PbS2O8 (space group C2/m)
functional: rev-vdW-DF2
formation energy: -1.16 eV per atom

ordered Cd0.5Zn0.5Se (space group #33)
functional: GGA-PBEsol
calculated direct gap E_g,dir: 0.835 eV
expt.: Cd0.5Zn0.5Se (alloy, F-43m): band gap = 2.1 eV (experimental value quoted from Adachi's 2009 compilation)

Pb2HgS3 (space group #71)
functional: GGA-PBEsol
formation energy: -0.37 eV per atom

L12 trinickel aluminide
functional: rSCAN
net magnetization: 0.21 Bohr magnetons per atom
expt.: saturation moment per atom = 0.0575 μB (L12)

Ti3MoCo2Si2Ge (space group #38)
functional: r²SCAN
calculated band gap: 0.00 eV

vacancy-ordered double perovskite Rb2PtCl6 (space group Fm-3m), +0.5% biaxial strain in the (001) plane
functional: GGA-PBEsol
softest optical mode frequency at q = 0 (negative if unstable): 42.21 1/cm
relative permittivity ε_r (electronic contribution, averaged over directions): 3.322
n_∞ (orientational average): 1.823
linear birefringence (e-ray index minus o-ray index): 0.001
expt.: unstrained Rb2PtCl6 (Fm-3m): refractive index = 1.817 (powder, at 589 nm, grain immersion in white light)

CsKGe2H6 (space group Pm)
functional: DFT-LDA
mean atomic volume: 16.8 Å^3/atom

Sc2PtAl4Si2 (space group #139)
functional: SevenNet-0 (machine-learned potential)
softest optical mode frequency at q = 0 (negative if unstable): 76.54 1/cm